DFT results

* YCuAs₂(100) slab (P4/nmm), 3.9 Å film: DFT-r2SCAN (remark: doubtful: it includes the strain energy of another functional's geometry) surface energy γ 1.03 J/m2
* BiSbTe3, sheet: DFT-PBE E_vac − E_VBM 5.21 eV
* 1T-TiSe₂ (P-3m1), atomically thin sheet, 2 layers: rev-vdW-DF2 near-Fermi-level density of states (DOS, window half-width ≈ 0.2 eV) 0.288 states/eV per atom
* L10 MnGa, under +1.5% of biaxial strain in the (001) plane: DFT-r2SCAN near-Fermi-level density of states (DOS, window half-width ≈ 0.4 eV) 0.549 states/eV per atom, spin polarization P close to the Fermi level -16.88 %, maximum local spin moment 3.108 μ_B
* ordered In₀.₅Ga₀.₅N(010) slab (Cm), 6.7 Å film: r2SCAN+D3(BJ) calculated energy gap 1.19 eV [expt.: In0.5Ga0.5N (alloy, wurtzite, P63mc): band gap 1.75 eV (film, 295 K, optical absorption)]
* ordered SnS₀.₅Se₁.₅ (P2₁/m), substitutional indium on the tin site (In_Sn) (next to 1 S and 5 Se), 12.5% In: optB88-vdW calculated HOMO-LUMO energy gap ΔEHL 0.000 eV
* BiSbSeTe₂, neutral vacant antimony site (Va_Sb) (next to 2 Se and 4 Te) in a sheet, 20-atom cell: DFT-PBE (remark: doubtful) WF 5.10 eV
* BaCaTi2O6 (P4mm), neutral O vacancy (site 3 of 4), 30-atom cell, from the pure elements: MACE-MPA-0+D3(BJ) (machine-learned potential) (remark: doubtful: it relaxed to a cell whose proportions differ from the given one's by over 8%) formation energy 4.80 eV